formula  space group  method  remark  result  experimental value
cubic dithallium trioxide (Tl2O3)  #206  r2SCANh  -  lattice parameter a 10.545 Å  a = 10.52 Å (avicennite, bixbyite type)
stibnite diantimony trisulfide  #62  BLYP  it relaxed far from the starting structure  lattice parameter a 14.293 Å; b-axis length 3.951 Å; unit-cell edge length c 11.759 Å  a = 11.314, b = 3.837, c = 11.234 Å (X-ray diffraction, on the paper's own axes)
triclinic KSbSe2  #2  r2SCAN  -  lattice parameter a 6.537 Å; b-axis length 6.531 Å; unit-cell edge length c 12.518 Å; lattice angle α 98.61 degrees; β 99.11 degrees; γ 102.94 degrees  -
lithium fluoride (LiF)  -  r2SCAN0  -  lattice parameter a 3.957 Å  a = 4.026 Å (cubic, 298 K, asymmetric X-ray film method)
erbium ferrite orthoferrite  -  revPBE  -  lattice parameter a 5.653 Å; b-axis length 7.698 Å; unit-cell edge length c 5.280 Å  a = 5.582, b = 7.591, c = 5.263 Å (diffraction, on the paper's own axes)
tetragonal Cs2Hg6S7  #102  PBE+D3  -  lattice parameter a 14.067 Å; unit-cell edge length c 4.184 Å  a = 13.958, c = 4.159 Å (tetragonal)
rhombohedral lanthanum aluminium oxide  #167  AM05  -  lattice parameter a 5.359 Å; unit-cell edge length c 13.062 Å  a = 3.79 Å (rhombohedrally distorted perovskite, pseudo-cubic cell)
CaCu5-type lanthanum pentanickel  #191  r2SCAN+D3  -  lattice parameter a 4.929 Å; unit-cell edge length c 3.920 Å  a = 5.017, c = 3.987 Å (quoted from Buschow and van Mal)